First-principles data

Ga4Ir3Sr2Zn [P-4m2, #115] / r²SCAN / plasma frequency ωp: 4.13 eV / rms Fermi velocity ⟨v_F²⟩^(1/2): 5.31 ×10⁵ m/s / λ × ρ0: 15.6 ×10⁻¹⁶ Ω m² / minimum plasma energy ħω_p: 3.22 eV / ωp,max: 4.52 eV / best-axis ρλ: 12.9 ×10⁻¹⁶ Ω m²
NaNpSnBr6 [P-31c], 119Sn Mössbauer spectrum / r²SCAN / Sn Mössbauer isomer shift with respect to CaSnO3 or SnO2: 4.24 mm/s / quadrupole splitting ΔEQ of Sn: -0.04 mm/s / Vzz(Sn): 0.54 ×10²¹ V/m² / EFG asymmetry parameter η at the Sn site: 0.00
Ta2RuPt [C2/m] / r²SCAN / ΔHf: -0.49 eV atom⁻¹
Cs3Ce2AcTe6 [C2/m] / r2SCAN+rVV10 / energy above hull (E_hull): 2 meV/atom / cohesive energy (E_coh): 4.20 eV atom⁻¹ / mass density: 5.35 g/cm^3 / formation energy per atom including spin-orbit coupling: -1.703 eV atom⁻¹
ThSe [Pm-3m] / r²SCAN / CIELAB lightness L*: 71 / CIELAB a* (+ red, − green): 7 / colour coordinate b*: 17 / CIE 1976 a,b chroma: 18
MgPt6Y [P4/mmm, #123] / r²SCAN / shear elastic modulus: 75.8 GPa / elastic modulus (E): 201 GPa / Poisson's ratio ν: 0.33 / mass density: 16.5 g/cm^3 / bulk modulus under hydrostatic loading: 195 GPa / AU: 0.32
CuNb4Se6Te2 [C2/m, #12] / r2SCAN+rVV10 / average volume of copper atoms by Bader partitioning: 11.5 Å3 / average volume of niobium atoms by Bader partitioning: 14.6 Å3 / average volume of tellurium atoms by Bader partitioning: 32.2 Å3 / average volume of selenium atoms by Bader partitioning: 25.2 Å3
C11H9N3 [P-1] / r2SCAN+rVV10 / first-neighbor distance r(C–H): 1.08 Å / first-neighbor distance r(C–N): 1.16 Å / distance between nearest carbon atoms: 1.37 Å
In3Zr13 [Amm2, #38] / r²SCAN / maximum ρλ over the transport axes: 32.9 ×10⁻¹⁶ Ω m²
ClRbSe2Th [P2_1/m, #11] / r2SCAN+rVV10 / electron effective mass along b: 0.64 m0 / electron effective mass along c: 0.89 m0
gadolinium scandate [Imma, #74] / r2SCAN shifted to the HSE06 gap / index of refraction along a at a wavelength of 589 nm: 2.08 / nb(589 nm): 2.07 / refractive index along the c axis at 589 nm: 2.13; vs experimental value: GdScO3 (Pnma): refractive index 2.17 (film, ellipsometry at 400 nm)
CFe2La2Si2 [C2/m, #12] / r²SCAN / maximum ρλ over the transport axes: 152 ×10⁻¹⁶ Ω m²
Sc2CuSi [Amm2] / r²SCAN / free-carrier plasma energy without interband screening: 2.72 eV / minimum unscreened plasma energy over polarizations: 1.86 eV / energy of the lowest-lying plasmon: 14.76 eV / plasmonic quality factor −ε1/ε2 at 633 nm: 0.01 / total solar absorptance of an opaque surface: 46 % / visible light transmittance of a 10 nm film: 31 %
Fe8MnY3 [R3m, #160] / HSE / calculated Eg: 0.00 eV
Ba2AuZn7 [P-4m2] / r²SCAN / imaginary part of the interband dielectric function at 0.5 eV: 83 / imaginary part of the interband dielectric function at 0.75 eV: 53 / imaginary part of the interband dielectric function at 1 eV: 35 / imaginary part of the interband dielectric function at 1.25 eV: 28 / imaginary part of the interband dielectric function at 1.5 eV: 25 / imaginary part of the interband dielectric function at 2 eV: 16
CH8N10 [P-1, #2] / r2SCAN + SOC / VB spin splitting: 0.00 meV / α (VB spin splitting): 0.00 eV Å / spin splitting of the conduction band: 0.00 meV / coefficient α of the linear-in-k spin splitting in the conduction band: 0.00 eV Å